Q: What does DFT (PBEsol) give for RbInI4O12 in C2 ((001) in-plane biaxial strain of +1%) (remark: doubtful)?
A: The hole mass (harmonic mean over directions) is 2.391 m_e.

Q: What does HSE06 hybrid DFT give for C4H7I2NTe2 in Cc (+1.2% uniaxial strain along [001])?
A: The lattice constant a is 18.76 Å, the lattice constant b is 6.418 Å, the lattice constant c is 13.75 Å, the density is 3.129 g/cm³, the mean distance to the nearest neighbour is 1.481 Å and the shortest distance from I to its first shell of neighbours is 2.775 Å.

Task: estimate the HSE06 hybrid DFT result for Mo3WTe2S2Se4 in Pm.
Answer: theoretical band gap 0.84 eV

Task: estimate the AM05 result for ScSbS in P4/nmm (+1.5% uniaxial deformation along [001]).
Answer: density of states within about 0.2 eV of the Fermi level 0.119 states/eV per atom

Task: estimate the DFT (PBEsol) result for rutile vanadium dioxide in P42/mnm (-1.5% uniaxial deformation along [110]).
Answer: net magnetic moment 0.33 μB per atom

Q: What does DFT-LDA give for C2HCl5 in Pnma (at 2 GPa) (remark: doubtful)?
A: The mean electron effective mass is 2.46 electron masses.

Task: estimate the DFT (PBEsol) result for Zr2Ir2GaAl in P-6m2 (remark: doubtful: it relaxed to a cell whose proportions differ from the given one's by over 8%).
Answer: formation energy -0.78 eV per atom

Task: estimate the PET-MAD-S 1.6 (machine-learned potential) result for Al2PAs in P4/mmm (remark: without LO-TO splitting).
Answer: highest zone-center phonon frequency 282 cm⁻¹

When CuInSe2 (I-42d) is measured, the Debye temperature is 243.7 K (polycrystal, from elastic constants, pulse-echo overlap sound velocities). When CuInSe2 (diamond-like, I-42d) is measured, the transverse speed of sound is 2.1 km/s (literature experiment).
Task: estimate the DFT (PBEsol) result for copper indium diselenide in Ima2 (Ima2 configuration).
Answer: transverse speed of sound in a polycrystal 1.918 km/s and elastic Debye temperature 222.3 K

Q: What does HSE06 hybrid DFT give for GeSe3 in P21/m (under biaxial strain of +1.6% in the (001) plane, other dimensions fixed)?
A: The theoretical smallest direct gap is 0.588 eV.

Task: estimate the HSE06+D3(BJ) result for C6H8N2O2Te in P21/c.
Answer: mean electron effective mass 1.37 electron masses

Q: What does DFT (PBEsol) give for Mo4Rh8Co3Ru in Cm?
A: The net magnetic moment is 0.09 μB per atom.

Task: estimate the r2SCAN meta-GGA result for Mg2Sc6O in Fm-3m (under 6 GPa).
Answer: volume 19.3 Å³ per atom

Task: estimate the r2SCAN+SOC result for Y2N3 in P-3m1.
Answer: theoretical band gap 0.00 eV

Measurements on unstrained BP (F-43m) find a band gap of 2.2 eV (powder, optical spectroscopy).
Q: What does B1WC give for boron phosphide in P63/mmc ((0001) in-plane biaxial strain of +1.5%)?
A: The theoretical band gap is 1.38 eV.

Task: estimate the r2SCAN meta-GGA result for half-Heusler NdNiBi.
Answer: volume 24.1 Å³ per atom

Q: What does r2SCAN meta-GGA give for MgIn2 in I4/mmm?
A: The density of states within about 0.2 eV of the Fermi level is 0.383 states/eV per atom, the mean Fermi velocity is 12.13 10⁵ m/s, the elastic constant C11 is 62.21 GPa, the elastic constant C12 is 34.97 GPa, the elastic constant C13 is 35.02 GPa and the elastic constant C33 is 72.22 GPa.

Task: estimate the BEEF-vdW result for MgCd2SSe2 in P3m1.
Answer: theoretical smallest direct gap 0.850 eV

Task: estimate the r2SCAN+rVV10 result for In2Ga2Bi2AsSb in C2.
Answer: density of states within about 0.2 eV of the Fermi level 0.036 states/eV per atom

Task: estimate the PET-OMAD-S (machine-learned potential) result for Al5P2AsSb2 in Imm2.
Answer: formation energy -0.31 eV per atom

Task: estimate the HSE06 hybrid DFT result for SrNi2In2 in C2/m.
Answer: formation energy -0.27 eV per atom

Task: estimate the MACE-MPA-0+D3(BJ) (machine-learned potential) result for Cd2AlIn3S8 in R-3m.
Answer: formation energy -0.80 eV per atom

Task: estimate the PBEsol+DMFT result for HfPd8 in I4/mmm.
Answer: largest lasting moment of a d shell in the paramagnet 0.043 μB, largest instantaneous moment of a d shell 0.703 μB and mass enhancement of the quasiparticles 1.081

Task: estimate the r2SCAN meta-GGA result for Cd2OTe in I-42d ((100) in-plane biaxial strain of +0.75%) (remark: doubtful: the gap is so narrow that the bands may be crossed or inverted).
Answer: theoretical band gap 0.07 eV

Task: estimate the mBJ result for AuAl3In2Se8 in P-4.
Answer: theoretical smallest direct gap 1.401 eV

Task: estimate the r2SCAN+rVV10 result for As2Sb2Se3Te3 in Pm.
Answer: density of states within about 0.2 eV of the Fermi level 0.120 states/eV per atom

Q: What does MACE-MPA-0 (machine-learned potential) give for Ta8Ru3Cd in P4/mmm?
A: The lowest optical phonon at the zone centre (negative if imaginary) is 37.34 cm⁻¹.

Task: estimate the AM05 result for Ca5MgTe5S in Cm (remark: doubtful: it includes the strain energy of another functional's geometry).
Answer: formation energy -1.59 eV per atom

Q: What does HSE06 hybrid DFT give for BaSrZrTaO6 in P42/mmc?
A: The theoretical band gap is 0.00 eV.

Q: What does mBJ give for Ag2Bi2ZrO4Se2 in I4/mmm?
A: The theoretical band gap is 1.41 eV.

Task: estimate the r2SCAN meta-GGA result for LuCu2O4 in I41/a.
Answer: lattice constant a 5.576 Å, lattice constant c 9.509 Å, density 8.223 g/cm³, mean distance to the nearest neighbour 1.940 Å, shortest distance from O to its first shell of neighbours 1.875 Å and longest distance from O to its first shell of neighbours 1.897 Å

Task: estimate the PET-MAD-S 1.6 (machine-learned potential) result for CuInSeS in P-4 (remark: without LO-TO splitting).
Answer: highest zone-center phonon frequency 306 cm⁻¹